Ag5Al4 (Cmcm); r2SCAN; vF (rms): 8.13 10⁵ m/s; Drude plasma frequency for E ∥ a: 3.90 eV; plasma frequency ωp along b: 4.04 eV; plasma frequency for light polarized along c: 5.73 eV
Ca6Al2O (C2/m), (111) facet; the study of adsorption in HSE06 (starting from r2SCAN's structures); E_ads(F) from HSE06: -2.90 eV
K3SbSe4 (R3c); r2SCAN; ΔHf: -1.03 eV atom⁻¹
Ag20Au15Sn (Pmm2), element: Sn; r2SCAN; site-to-site spread in ¹¹⁹Sn isomer shift (δ_max − δ_min): 0.00 mm/s; ¹¹⁹Sn QS: 0.12 mm/s
ZnGa2GeN4 (I-42m), (103) facet; r2SCAN; surface formation energy: 2.39 J/m^2
MgGa2SiN4 (Pmn21), (110) surface, against: InP; band alignment (HSE06, as a correction to r2SCAN+rVV10) (remark: about 0.6 eV more on a face of like energy); VBO for holes coming from InP (HSE06, most stable face): 0.41 eV; lower of the HSE06 electron and hole injection barriers from InP: 0.41 eV
PuPd7 (Fm-3m), (111) facet; RPBE; H adsorption energy (RPBE): -0.46 eV; O adsorption energy (RPBE): 0.20 eV; ΔE_H* − ΔE_O* (RPBE): -0.65 eV
Cd2ZnS3 (Imm2), (100) facet; r2SCAN; surface formation energy: 0.46 J/m^2
Ag2InAlTe2Se2 (C2), (001) surface; r2SCAN+rVV10; surface formation energy: 0.45 J/m^2
Sc5AsSe5 (C2/m); r2SCAN; ΔHf: -1.90 eV atom⁻¹
FeZn15Sn16Sb16As16 (P1); r2SCAN+rVV10; ΔHf: -0.14 eV atom⁻¹
C3H3O3N7 (P-1), Ge_N center; the study of a defect (r2SCAN+rVV10, against HSE06's band edges); ΔEf of the defect at midgap under optimal growth conditions for its formation: 3.04 eV
Pt8Ga7Sn8Sb (F-43m); r2SCAN; V/N: 20.3 Å^3/atom
FeVMoO7 (P-1); HSE06; magnetic moment per atom: 0.00 μB per atom
rock-salt ScS; r2SCAN+rVV10; V/N: 17.5 Å^3/atom [observed: volume = 17.23 Å³/atom (diffraction)]
Mg2BiN (Cmcm); r2SCAN; ΔHf: -0.55 eV atom⁻¹